| compound | symmetry | theory | computed bandgap energy [eV] | experiment |
|---|---|---|---|---|
| ZnO | F-43m | HSE06@PBE | 2.45 | band gap 3.27 eV (zinc blende) |
| GaAlO3 | R32 | HSE06@PBE | 5.48 | GaAlO3 (alloy, R-3c): band gap 6.45 eV (film, XPS energy-loss onset) |